First-principles data

When Al₅GaP₅As (space group Pm) is calculated with hybrid DFT (HSE06), the calculated widest band gap in the vicinity of the Fermi level is 2.103 eV and the calculated E_LUMO − E_HOMO is 2.103 eV.
We ran SCAN0 on a neutral tungsten vacancy defect (site 2 of 2) in W₂ZrO₈ (space group Pmn2₁) (44-atom host supercell) (remark: doubtful: the step to a band edge, which was taken from another method's bands, may not hold here) and found that its calculated widest band gap in the vicinity of the Fermi level is 5.907 eV and its calculated E_LUMO − E_HOMO is 5.907 eV. Experiment gives undoped W2ZrO8 (P213) an optical gap of 4.0 eV (at an unstated temperature).